{"formula": "Sc3Zr4Tc16Zn", "sg": "P3m1", "xc": "PBEsol", "ΔE_f [eV per atom]": -0.24}
{"formula": "Cs2NaS", "sg": "P63/mmc", "case": "spin-orbit: if heavy", "xc": "r2SCAN", "r2SCAN resistivity of a square wire of width 8 nm at room temperature, including any spin-orbit correction [μΩ·cm]": 37.6}
{"formula": "Fe2Al2Sb2O9", "sg": "Pbam", "xc": "r²SCAN+U", "ΔE_f [eV per atom]": -2.19}
{"formula": "Ti3NbN4", "sg": "P63/mmc", "xc": "r2SCAN", "energy relative to the most stable decomposition products [meV atom⁻¹]": 9, "electronic DOS g(E_F) [per eV per atom]": 0.49}
{"formula": "HgCd3Se4", "sg": "P-43m", "case": "(310) surface", "xc": "r²SCAN+rVV10", "remark": "perhaps lowered by a distortion", "E_surf [J m⁻²]": 0.47}
{"formula": "Ti2Nb2V3Zn5", "sg": "P-6m2", "xc": "r2SCAN", "ΔE_f [eV per atom]": -0.16}
{"formula": "Hg2SiSe4", "sg": "I-42m", "xc": "r2SCAN", "bulk modulus B_0 [GPa]": 31}
{"formula": "ZrNbWO6(AsO4)", "sg": "P42", "case": "start: r²SCAN, carriers: holes", "xc": "G0W0@r²SCAN, with spin-orbit coupling where it matters, averaged at 300 K, over all directions", "G₀W₀ mean hole effective mass m_h* [m_e]": 0.66}
{"formula": "Te2Se", "sg": "P2/c", "xc": "r²SCANh", "computed smallest direct gap [eV]": 1.56, "ρ_calc [g/cm³]": 5.07, "energy relative to the most stable decomposition products [meV atom⁻¹]": 31}
{"formula": "Ir3In3Ge4", "sg": "Im-3m", "case": "(211) surface", "xc": "r2SCAN", "E_vac − E_F [eV]": 4.36}
{"formula": "CsCoO2", "sg": "I-42d", "xc": "r²SCAN+U", "G-modulus [GPa]": 22, "E-modulus [GPa]": 60}
{"formula": "half-Heusler MgCuSb", "xc": "PBEsol", "mean atomic volume [Å^3/atom]": 19.5, "experiment": "volume 19.55 Å³/atom (diffraction)"}